First-principles data

We ran DFT (LDA) on beta-Mg$_{2}$Si (remark: without LO-TO splitting) and found that its highest Γ-point phonon frequency is 288 1/cm. As measured, Mg2Si (Fm-3m) has a highest zone-centre phonon of 266.9 cm⁻¹ (300 K, infrared-active TO mode). When Ir7Sn in Fm-3m is calculated with GFN1-xTB (tight binding) (remark: without LO-TO splitting), the highest Γ-point phonon frequency is 191 1/cm. When Si24H56BiI9N4 in P-1 is calculated with DFT-PBEsol (remark: without LO-TO splitting), the highest Γ-point phonon frequency is 3187 1/cm. We ran DFT (r2SCAN) on BeCd$_{3}$SeTe$_{3}$ in Amm2, No. 38 (remark: without LO-TO splitting) and found that its highest Γ-point phonon frequency is 431 1/cm. When Ba$_{2}$ULi$_{2}$S$_{5}$ in C2/m, No. 12 is calculated with PET-OMat-S+D3(BJ) (machine-learned potential) (remark: without LO-TO splitting), the highest Γ-point phonon frequency is 488 1/cm. We ran DFT-PBEsol on IrB$_{2}$ in Pmmn, No. 59 (remark: without LO-TO splitting) and found that its highest Γ-point phonon frequency is 748 1/cm. We ran DFT-PBEsol on Ba$_{2}$Pt$_{2}$Pd$_{2}$As$_{3}$ in I$\bar{4}$m2, No. 119 (remark: without LO-TO splitting) and found that its highest Γ-point phonon frequency is 229 1/cm. We ran PET-OMat-S (machine-learned potential) on Co$_{5}$Al$_{3}$ in P3m1, No. 156 (remark: without LO-TO splitting) and found that its highest Γ-point phonon frequency is 369 1/cm. When Ba$_{2}$AgMg$_{4}$Al$_{3}$ in P$\bar{4}$m2, No. 115 is calculated with HSEsol (remark: without LO-TO splitting), the highest Γ-point phonon frequency is 289 1/cm. When CS2 in Pnma is calculated with DFT (LDA) (remark: without LO-TO splitting), the highest Γ-point phonon frequency is 1543 1/cm. In experiments on CS2 (Cmce), the highest zone-centre phonon is 1530 cm⁻¹ (ATR infrared). We ran DFT-PBEsol on Y4H11F in Cm (remark: without LO-TO splitting) and found that its highest Γ-point phonon frequency is 1438 1/cm. When IrCo$_{5}$ in C2/m, No. 12 is calculated with SevenNet-l3i5 (machine-learned potential) (remark: without LO-TO splitting), the highest Γ-point phonon frequency is 306 1/cm.